Within SevenNet-0 (machine-learned potential), cubic perovskite CsCaF3 (Pm-3m) (+3.38% shear strain between [110] and [001]) is found to have an E_strain of 1.588 meV atom⁻¹ and a τ_shear of 0.783 GPa.
Within PW91, ClMn2P (P3m1, no. 156) (spins antiparallel between neighbouring (11-20) planes) (remark: doubtful: it includes the strain energy of another functional's geometry) is found to have an energy referenced to the solution from a ferromagnetic initial guess of 33.71 meV per Mn atom.
ZnSiN2 (R3m) was studied in MACE-MPA-0 (machine-learned potential), where its C44 equals 68.50 GPa, its ν_VRH equals 0.274, its polycrystalline P-wave velocity equals 7.746 km/s, its shear sound speed (polycrystalline) equals 4.322 km/s and its θ_D from elastic constants equals 646.9 K.
CGePb2 (P3m1, no. 156) was studied in GGA-PBEsol, where its N(E) within ~0.2 eV of E_F equals 0.308 states/eV per atom.
ZrCuPb (P63/mmc) was studied in PW91, where its N(E) within ~0.2 eV of E_F equals 0.399 states/eV per atom.
Within GGA-PBEsol, Ca3BaS (Pm-3m) is found to have a N(E) within ~0.2 eV of E_F of 1.067 states/eV per atom.
MnNi2Sb (P63/mmc) was studied in r2SCAN meta-GGA, where its net spin moment equals 1.09 μB/atom. Experiment gives MnNi2Sb (L2_1, Fm-3m) a saturation moment per atom of 0.88 μB.
GeO8Si2Ti (P-1, no. 2) (at 4 GPa) was studied in r2SCAN meta-GGA, where its a-axis length equals 4.332 Å, its unit-cell parameter b equals 5.118 Å, its cell length c equals 5.127 Å, its theoretical density equals 4.853 g/cm3, its nearest-neighbor distance averaged over all atoms equals 1.786 Å and its shortest bond length from Si to its first coordination sphere equals 1.745 Å.
ordered Sn0.75Ge0.25O2 (C2/m, no. 12) was studied in GGA-PBEsol, where its a-axis length equals 9.314 Å, its unit-cell parameter b equals 6.278 Å, its cell length c equals 4.710 Å, its theoretical density equals 6.714 g/cm3, its nearest-neighbor distance averaged over all atoms equals 1.968 Å and its lattice angle β of the conventional cell equals 90.22 °.
HfO4V (Pmn2_1, no. 31) was studied in GGA-PBEsol (remark: doubtful: differences from other cells or methods may come from unequal k-meshes, smearings or other settings), where its degree of spin polarisation around E_F equals 93.98 %.
ordered Si0.25Ge0.75 (P-4m2, no. 115) (+3.6% biaxial strain in (001), no Poisson relaxation) was studied in GGA-PBE, where its lowest ω_opt(Γ) (< 0 if imaginary) equals 89.23 cm-1.
α-Zr (P63/mmc) (at 2 GPa) was studied in PET-OMAD-S (machine-learned potential), where its mean atomic volume equals 22.0 Å3/atom. In the lab, Zr (P63/mmc) at ambient pressure shows a volume of 23.28 Å³/atom (diffraction).
Within GGA-PBEsol, As3Cd4Cu (P-6m2, no. 187) (at 2 GPa) is found to have a mean atomic volume of 20.4 Å3/atom.
Within GGA-PBEsol, a freestanding sheet of HfS4Se2Sn2 (under an in-plane biaxial strain of -2.4%) (remark: doubtful) is found to have an electron affinity of 5.70 eV.
Within r2SCAN meta-GGA, CsF6ScTl2 (I4/m, no. 87) (at 8 GPa) is found to have a conduction-band effective mass of 0.48 m0.
Within GGA-PBEsol, L21 Cu2NiSn is found to have a formation energy from the elements of 0.00 eV/atom. When Cu2NiSn (alloy, Fm-3m) is measured, the formation enthalpy is -56.39 kJ/mol (298 K, tin solution drop calorimetry).
CaCoO3 (Pm-3m) (at 4 GPa) was studied in GGA-PBEsol, where its mean atomic volume equals 10.0 Å3/atom.
rock-salt LaTe (Fm-3m) was studied in WC, where its formation energy from the elements equals -1.61 eV/atom. Experiment gives LaTe (Fm-3m) a formation enthalpy of -279.2 kJ/mol (298 K, Knudsen effusion mass spectrometry).
Within GGA-PBEsol, Ge3SiO8 (C2/m) is found to have an average nearest-neighbor distance at the 6-coordinate Ge site of 1.894 Å.
Within r2SCAN meta-GGA, a freestanding sheet of InTe (indium monotelluride) is found to have an electron affinity of 3.73 eV.
Within PET-MAD-S 1.6 (machine-learned potential), TiMo3N2 (Imm2) (+1% biaxial strain in the (001) plane) is found to have an E_strain of 3.236 meV atom⁻¹ and a ⟨σ_∥⟩ (tension positive) of 4.282 GPa.
Within GGA-PBEsol, CuFeOSe (P3m1, no. 156) (remark: not the ground state) is found to have a net spin moment of 1.07 μB/atom.
antiperovskite Cr3GaN (biaxially strained by +1% in the (001) plane) was studied in GGA-PBEsol, where its mean atomic volume equals 10.9 Å3/atom.
Within GGA-PBE, Ga2NSb (P-4m2, no. 115) is found to have a theoretical energy gap of 0.00 eV.
Within GGA-PBE, GeHgNa2O4 (Pmm2, no. 25) (at 3 GPa) is found to have a mean atomic volume of 12.1 Å3/atom.
Within RPBE, Mn2P2O7 (manganese pyrophosphate) (P2_1/c, no. 14) (biaxially strained by -0.8% in the (001) plane) (remark: not the ground state) is found to have a net spin moment of 0.91 μB/atom.
Within PET-OMAD-S (machine-learned potential), HgSr3 (Fm-3m, no. 225) is found to have a lowest ω_opt(Γ) (< 0 if imaginary) of 23.35 cm-1.
Within revPBE, PdMg2Zn (P4/mmm) is found to have a N(E) within ~0.2 eV of E_F of 0.306 states/eV per atom and a mean Fermi velocity ⟨v_F⟩ of 10.46 10⁵ m/s.
C3N5Nb8 (Pmmm, no. 47) (biaxially strained by +1.5% in the (001) plane) was studied in GGA-PBE, where its N(E) within ~0.4 eV of E_F equals 0.432 states/eV per atom and its ⟨σ_∥⟩ (tension positive) equals 6.837 GPa.
Within r2SCAN meta-GGA, ordered KCl0.2Br0.8 (I4/mmm, no. 139) (remark: doubtful: it includes the strain energy of another functional's geometry) is found to have a formation energy from the elements of -2.10 eV/atom.
A freestanding sheet of AlAs2I2Nb was studied in PBE+SOC (remark: doubtful), where its ionization potential equals 5.42 eV.
Sn3CdO4 (Cm) (on the lattice of Sn3GeO4) was studied in r2SCAN0, where its theoretical minimum direct energy gap equals 1.821 eV.